Stillinger-Weber (force field) gives ordered Cd₀.₄Zn₀.₆S₀.₆Te₀.₄ (No. 8) a Hill-averaged shear modulus G_H of 31.35 GPa, a VRH Young's modulus of 82.64 GPa, a Hill-averaged Poisson ratio of 0.318, a longitudinal sound speed in the polycrystalline material of 4.781 km/s, a polycrystalline shear wave velocity of 2.471 km/s and a Debye temperature from elastic constants of 281.8 K. PET-MAD-S 1.6 (machine-learned potential) gives Cs₂CdTe₂ (cesium cadmium telluride) (No. 72) a Hill-averaged shear modulus G_H of 6.02 GPa, a VRH Young's modulus of 15.93 GPa, a Hill-averaged Poisson ratio of 0.322, a longitudinal sound speed in the polycrystalline material of 2.238 km/s, a polycrystalline shear wave velocity of 1.147 km/s and a Debye temperature from elastic constants of 106.8 K. SevenNet-l3i5 (machine-learned potential) gives In₂TaAsO₈ (No. 65) a Hill-averaged shear modulus G_H of 76.42 GPa, a VRH Young's modulus of 199.6 GPa, a Hill-averaged Poisson ratio of 0.306, a longitudinal sound speed in the polycrystalline material of 6.247 km/s, a polycrystalline shear wave velocity of 3.305 km/s and a Debye temperature from elastic constants of 478.6 K. PET-OMAD-S (machine-learned potential) predicts that ZrAuIn intermetallic (No. 187) has a Hill-averaged shear modulus G_H of 52.40 GPa, a VRH Young's modulus of 137.0 GPa, a C11 of 218.7 GPa, a C12 of 102.9 GPa, a C13 of 79.95 GPa and a C33 of 140.8 GPa. PET-OMat-S (machine-learned potential) gives Ni₈LiCu₃ intermetallic (No. 164) a Hill-averaged shear modulus G_H of 76.06 GPa, a VRH Young's modulus of 198.1 GPa, a C11 of 305.4 GPa, a C12 of 112.0 GPa, a C13 of 90.53 GPa and a C33 of 304.2 GPa. PET-MAD-S 1.6 (machine-learned potential) gives WTiSiN (No. 25) a Hill-averaged shear modulus G_H of 127.1 GPa, a VRH Young's modulus of 320.2 GPa, a Hill-averaged Poisson ratio of 0.260, a longitudinal sound speed in the polycrystalline material of 6.628 km/s, a polycrystalline shear wave velocity of 3.774 km/s and a Debye temperature from elastic constants of 534.7 K. PET-MAD-S 1.6 (machine-learned potential) predicts that AlZrZnSn (Pmmm) has a Hill-averaged shear modulus G_H of 42.95 GPa, a VRH Young's modulus of 111.6 GPa, a Hill-averaged Poisson ratio of 0.299, a longitudinal sound speed in the polycrystalline material of 4.712 km/s, a polycrystalline shear wave velocity of 2.524 km/s and a Debye temperature from elastic constants of 316.7 K. PET-MAD-S 1.6 (machine-learned potential) predicts that ordered MgSn₀.₅Ge₀.₅P₂ (No. 82) has a Hill-averaged shear modulus G_H of 29.30 GPa, a VRH Young's modulus of 76.01 GPa, a C11 of 91.93 GPa, a C12 of 47.78 GPa, a C13 of 51.10 GPa and a C33 of 78.70 GPa. PET-MAD-S 1.6 (machine-learned potential) gives Cd2Ge (Fm-3m) a Hill-averaged shear modulus G_H of 14.46 GPa, a VRH Young's modulus of 39.75 GPa, a C11 of 69.30 GPa, a C12 of 44.87 GPa, a C44 of 16.18 GPa and a Hill-averaged Poisson ratio of 0.375. MACE-MPA-0 (machine-learned potential) gives ordered CdS₀.₇₅Te₀.₁₂₅Se₀.₁₂₅ (No. 6) a Hill-averaged shear modulus G_H of 14.32 GPa, a VRH Young's modulus of 38.92 GPa, a Hill-averaged Poisson ratio of 0.359, a longitudinal sound speed in the polycrystalline material of 3.672 km/s, a polycrystalline shear wave velocity of 1.722 km/s and a Debye temperature from elastic constants of 190.3 K. PET-MAD-S 1.6 (machine-learned potential) predicts that GaVO4 (C2/m) has a Hill-averaged shear modulus G_H of 61.34 GPa, a VRH Young's modulus of 162.0 GPa, a Hill-averaged Poisson ratio of 0.321, a longitudinal sound speed in the polycrystalline material of 7.186 km/s, a polycrystalline shear wave velocity of 3.692 km/s and a Debye temperature from elastic constants of 547.7 K. PET-OMAD-S (machine-learned potential) predicts that Be (No. 194) has a Hill-averaged shear modulus G_H of 133.7 GPa, a VRH Young's modulus of 292.1 GPa, a C11 of 280.2 GPa, a C12 of 39.35 GPa, a C13 of 32.03 GPa and a C33 of 308.2 GPa. In experiments on Be (P63/mmc), the shear modulus is 147 GPa, the Young's modulus is 300 GPa (bulk), the C11 is 293.6 GPa (single crystal, 300 K), the C12 is 26.7 GPa (single crystal, 298 K, adiabatic), the C13 is 14 GPa (hcp, single crystal) and the C33 is 336.4 GPa (single crystal, 298 K, adiabatic). SevenNet-l3i5 (machine-learned potential) predicts that BaAuZn₂Sn intermetallic (No. 107) has a Hill-averaged shear modulus G_H of 10.65 GPa, a VRH Young's modulus of 29.74 GPa, a C11 of 72.17 GPa, a C12 of 29.45 GPa, a C13 of 43.34 GPa and a C33 of 56.26 GPa. PET-OMAD-S (machine-learned potential) gives Hf₃ZrN (hafnium zirconium nitride) (No. 221) a Hill-averaged shear modulus G_H of 58.17 GPa, a VRH Young's modulus of 152.8 GPa, a C11 of 186.0 GPa, a C12 of 111.0 GPa, a C44 of 78.11 GPa and a Hill-averaged Poisson ratio of 0.313. PET-OMAD-S (machine-learned potential) predicts that ordered Ge₀.₂₅Si₀.₇₅O₂ (No. 65) has a Hill-averaged shear modulus G_H of 185.5 GPa, a VRH Young's modulus of 452.4 GPa, a Hill-averaged Poisson ratio of 0.219, a longitudinal sound speed in the polycrystalline material of 10.38 km/s, a polycrystalline shear wave velocity of 6.226 km/s and a Debye temperature from elastic constants of 1015 K. PET-MAD-S 1.6 (machine-learned potential) predicts that Ga₂SnTe (gallium tin telluride) (No. 122) has a Hill-averaged shear modulus G_H of 22.26 GPa, a VRH Young's modulus of 56.30 GPa, a C11 of 57.89 GPa, a C12 of 30.10 GPa, a C13 of 29.90 GPa and a C33 of 63.83 GPa. rVV10 predicts that SnSb4Te7 (P-3m1) has a Hill-averaged shear modulus G_H of 22.26 GPa, a VRH Young's modulus of 55.55 GPa, a C11 of 72.92 GPa, a C12 of 18.61 GPa, a C13 of 25.90 GPa and a C33 of 47.65 GPa. MACE-MPA-0 (machine-learned potential) predicts that RePd₈ intermetallic (No. 139) has a Hill-averaged shear modulus G_H of 72.66 GPa, a VRH Young's modulus of 192.7 GPa, a C11 of 309.8 GPa, a C12 of 90.27 GPa, a C13 of 154.9 GPa and a C33 of 242.4 GPa. PET-MAD-S 1.6 (machine-learned potential) gives RbNa2BiBr6 (R3) a Hill-averaged shear modulus G_H of 5.46 GPa, a VRH Young's modulus of 14.64 GPa, a C11 of 22.81 GPa, a C12 of 13.50 GPa, a C13 of 10.99 GPa and a C33 of 20.94 GPa. PET-OMat-S (machine-learned potential) predicts that V₂N (vanadium nitride) (No. 58) has a Hill-averaged shear modulus G_H of 136.9 GPa, a VRH Young's modulus of 346.6 GPa, a Hill-averaged Poisson ratio of 0.266, a longitudinal sound speed in the polycrystalline material of 8.398 km/s, a polycrystalline shear wave velocity of 4.740 km/s and a Debye temperature from elastic constants of 716.2 K. SevenNet-0 (machine-learned potential) gives Zr₂Ti₃Ir intermetallic (No. 166) a Hill-averaged shear modulus G_H of 16.68 GPa, a VRH Young's modulus of 48.18 GPa, a C11 of 149.7 GPa, a C12 of 127.8 GPa, a C13 of 136.3 GPa and a C33 of 248.2 GPa. MACE-MPA-0 (machine-learned potential) predicts that V6WPt (I4/mmm) has a Hill-averaged shear modulus G_H of 79.08 GPa, a VRH Young's modulus of 213.6 GPa, a C11 of 335.7 GPa, a C12 of 186.7 GPa, a C13 of 186.7 GPa and a C33 of 354.6 GPa. SevenNet-l3i5 (machine-learned potential) gives ordered AlGaS₂.₅Se₀.₅ (No. 5) a Hill-averaged shear modulus G_H of 27.82 GPa, a VRH Young's modulus of 75.39 GPa, a Hill-averaged Poisson ratio of 0.355, a longitudinal sound speed in the polycrystalline material of 5.675 km/s, a polycrystalline shear wave velocity of 2.692 km/s and a Debye temperature from elastic constants of 339.6 K. PET-MAD-S 1.6 (machine-learned potential) predicts that TiV₂Ru intermetallic (No. 216) has a Hill-averaged shear modulus G_H of 50.11 GPa, a VRH Young's modulus of 136.6 GPa, a C11 of 290.3 GPa, a C12 of 103.3 GPa, a C44 of 32.12 GPa and a Hill-averaged Poisson ratio of 0.363.